Computed values

CsAuC2 in P42/mmc was studied in DFT-r2SCAN, where its effective mass of electrons equals 0.36 m_0.
Rb2SrCaAsP in Pm (+1.5% [100] uniaxial strain) was studied in r2SCAN+D3(BJ), where its harmonic average of the effective mass of holes over crystal directions equals 1.174 m_0.
Within MS-PBEl, dicalcium ruthenate in Cmce (pressure: 16 GPa) is found to have a magnetic moment per atom of 0.25 μ_B/atom.
HgCdSeTe in R3m was studied in Stillinger-Weber (force field), where its atomic volume equals 30.9 Å^3/atom.
LaTaN2O in Fmmm was studied in DFT-r2SCAN, where its effective mass of electrons equals 0.38 m_0.
Within DFT (LDA), InCoS2 in R-3m is found to have an atomic volume of 17.8 Å^3/atom.
Cd6S2SeTe3 in P3m1 (+2% uniaxial strain along [0001], other dimensions held) was studied in DFT-r2SCAN, where its strain energy equals 2.565 meV atom⁻¹ and its uniaxial stress (tension positive) equals 1.550 GPa.
RbBrI6 in C2/m (lattice fixed to that of CsBrI6) was studied in DFT-HSE06 (remark: doubtful: the step to a band edge, which was taken from another method's bands, may not hold here), where its theoretical smallest valence-to-conduction band gap at the same k-point equals 1.816 eV.
HfMn3Li8 in P3m1 was studied in DFT-PBEsol (remark: not the ground state), where its atomic volume equals 15.7 Å^3/atom.
Within PET-OMat-S (machine-learned potential), InAl5P3Sb3 in P3m1 (remark: without LO-TO splitting) is found to have a highest optical phonon frequency at Γ of 417 cm⁻¹.
Within DFT-HSE06, In2AsP in P4/mmm is found to have an electronic DOS in a window of about ±0.2 eV centered on the Fermi energy of 0.427 states/eV per atom.
Within DFT-r2SCAN, MnInAsSe in R3m (remark: not the ground state) is found to have an atomic volume of 27.2 Å^3/atom.
RuNiAl2 in P4/mmm was studied in DFT-r2SCAN, where its formation energy per atom equals -0.74 eV/atom.
CsKNb2O6 in Amm2 was studied in DFT-PBEsol (remark: doubtful), where its harmonic average of the effective mass of holes over crystal directions equals 1.660 m_0.
When NiO (Fm-3m) is measured, the volume is 9.11 Å³/atom (diffraction). rock salt nickel oxide (ferromagnetic (001) planes stacked antiferromagnetically) was studied in DFT-PBEsol, where its atomic volume equals 8.6 Å^3/atom.
Pb3Zn2S5 in I-4m2 was studied in DFT-HSE06, where its theoretical energy band gap equals 0.96 eV.